DFT (r2SCAN) predicts that CdSc2SnO6 (P-6m2) (at 3 GPa) has an a-axis lattice constant of 3.517 angstrom, a lattice parameter c of 12.04 angstrom, a ρ of 5.371 g cm⁻³, a ⟨dNN⟩ of 2.032 angstrom, a shortest Sc–neighbor distance in the first coordination shell of 2.095 angstrom and a first-shell Sc bond distance (max.) of 2.364 angstrom.

DFT (r2SCAN) predicts that Si4 Ta1 Ti1 (F222, no. 22) (on the lattice of ZrTiSi4) has a DOS within ~0.2 eV of EF of 0.269 states/eV per atom.

TPSS predicts that Al1 Ga1 N1 P1 (Pmm2, no. 25) (remark: doubtful: it includes the strain energy of another functional's geometry) has a formation energy per atom of -0.51 eV/atom.

In experiments on HgSe (F-43m), the bulk modulus is 48.3 GPa. DFT (LDA) gives zinc-blende mercury(II) selenide (F-43m, no. 216) a B0 of 58 GPa.

DFT (LDA) predicts that Sc2AlN3 (C2/m) has a hole eff. mass (directional harmonic avg.) of 0.401 m0.

HSE06@PBE gives germanium(II) fluoride (P212121, no. 19) a calculated band gap Eg of 5.02 eV.

DFT (PBE) gives TaNiAl2 (I4/mmm) (at 4.5 GPa) a DOS within ~0.2 eV of EF of 0.774 states/eV per atom and a mean Fermi velocity ⟨vF⟩ of 2.772 10⁵ m/s.

DFT (r2SCAN) gives Ca1 Mn4 Si4 Zr1 (C2/m, no. 12) a calculated band gap Eg of 0.00 eV.

DFT (PBEsol) gives LiScZr2 (Pmm2) (at 6 GPa) an a-axis lattice constant of 3.047 angstrom, a lattice constant b of 5.189 angstrom, a lattice parameter c of 4.946 angstrom, a ρ of 4.975 g cm⁻³ and a ⟨dNN⟩ of 2.879 angstrom.

As measured, Ir1 Ni1 O6 Sr3 (R-3c) has a = 9.578, c = 11.132 Å (K4CdCl6 type). PBE+U predicts that Ir1 Ni1 O6 Sr3 (R-3c, no. 167) has an a-axis lattice constant of 9.673 angstrom and a lattice parameter c of 11.31 angstrom.

DFT (PBEsol) gives AuZnP3 (C2/m) (+3% uniaxial strain along [100]) an a-axis lattice constant of 6.142 angstrom, a lattice constant b of 14.70 angstrom, a lattice parameter c of 4.612 angstrom, a ρ of 6.487 g cm⁻³, a ⟨dNN⟩ of 2.295 angstrom and a shortest Au–neighbor distance in the first coordination shell of 2.328 angstrom.

SevenNet-l3i5 (machine-learned potential) gives Pb4 S1 Se3 (Imma, no. 74) an atomic volume of 29.3 Å^3/atom.

HSE06@PBE predicts that Mg1 O6 Zn5 (R3, no. 146) (at 4 GPa) has a calculated band gap Eg of 2.96 eV.

PBE+D3(BJ) gives I1 Nb1 P1 (P-6m2, no. 187) (+0.5% biaxial strain in the (0001) plane) an atomic volume of 21.6 Å^3/atom.

DFT (LDA) gives Ge1 Sb4 Sn1 Te8 (R-3m, no. 166) (at 4.5 GPa) a calculated band gap Eg of 0.00 eV.

PET-MAD-S 1.6 (machine-learned potential) gives Ge1 Si2 Sn1 (P-4m2, no. 115) (-1% biaxial strain in the (001) plane) an energy relative to the unstrained structure of 1.630 meV atom⁻¹ and an average in-plane normal stress (+ tensile, − compressive) of -1.092 GPa.

PET-MAD-S 1.6 (machine-learned potential) gives Al1 Ga1 P2 (P-4m2, no. 115) an atomic volume of 20.4 Å^3/atom.

WC gives antiperovskite Sc3SnC a B0 of 109 GPa.

PET-MAD-S 1.6+D3(BJ) (machine-learned potential) predicts that HgZnTe2 (R3m) has an atomic volume of 31.3 Å^3/atom.

DFT (PBE) gives ZnHgS2 (P-4m2) (+1.5% uniaxial strain along [100]) an energy relative to the unstrained structure of 0.904 meV atom⁻¹ and a tension-positive uniaxial stress of 0.763 GPa.

Measurements on unstrained CrB4 (Immm) find a volume of 7.45 Å³/atom (diffraction). DFT (PBEsol) gives chromium tetraboride (Immm, no. 71) (+1% biaxial strain in the (010) plane) an atomic volume of 7.4 Å^3/atom.

SevenNet-l3i5 (machine-learned potential) predicts that Pb2 Se2 Sn1 Te1 (P-3m1, no. 164) has an elastic tensor component C44 of 34.59 GPa, a VRH Poisson's ratio of 0.287, an aggregate compressional wave velocity VP of 3.138 km s⁻¹, a transverse elastic wave velocity in the polycrystal of 1.716 km s⁻¹ and a Debye temperature (elastic) of 181.6 K.

Tersoff (force field) gives SiGe3 (P-4m2) (-1% biaxial strain in the (001) plane) an energy relative to the unstrained structure of 2.153 meV atom⁻¹ and an average in-plane normal stress (+ tensile, − compressive) of -1.586 GPa.

HSE03 gives Cu1 H2 Na1 S2 (Pccm, no. 49) (+1% biaxial strain in the (010) plane, other dimensions held) a calculated lowest direct bandgap of 2.788 eV.